compound	symmetry	measured	theory	volume [Å³/atom]
tetragonal Ti$_4$AgIn$_3$	I4/mmm, tetragonal	-	r2SCAN	18.8
monoclinic La$_7$Pt$_4$Au	Cm, monoclinic	-	r2SCAN	30.2
monoclinic Eu$_2$Te$_4$O$_{11}$	C2/c, monoclinic	volume 14.77 Å³/atom (diffraction)	r2SCAN	15.1
tetragonal LaRh$_2$Cu$_4$	I4/mmm, tetragonal	-	r2SCAN	15.2